Simulation summary

Ti6IrS2 (P-62m, #189); PET-OMat-S (machine-learned potential) (remark: without LO-TO splitting); highest-frequency Γ mode without LO–TO splitting 334 1/cm
In4BSb2As3 (R3m, #160); DFT-r2SCAN; ΔE_f 0.04 eV atom⁻¹
SrAsP2 (P-1, #2); PET-OMAD-S (machine-learned potential); bulk modulus B_0 46 GPa
TaNbRe4Mo2 (P-4m2, #115); SCAN; density of states N(E) averaged over approximately E_F ± 0.2 eV 0.790 states/eV per atom
V3CP (Cmcm, #63); SevenNet-l3i5 (machine-learned potential); ΔE_f -0.74 eV atom⁻¹
kesterite Cu2ZnGeS4; DFT-r2SCAN; Debye temperature from elastic constants 367.5 K; vs measured: Cu2ZnGeS4 (I-42m): Debye temperature 340 K (polycrystal, from elastic constants, from ultrasonic pulse-echo speeds of sound)
KLaTi2O6 (P4/mmm); DFT-HSE06; computed smallest valence-to-conduction band gap at the same k-point 3.542 eV
PNO2F6 (C2/m, #12), at 2 GPa; r2SCAN+D3(BJ) (remark: doubtful); reciprocal of the direction-averaged inverse hole effective mass 7.186 m0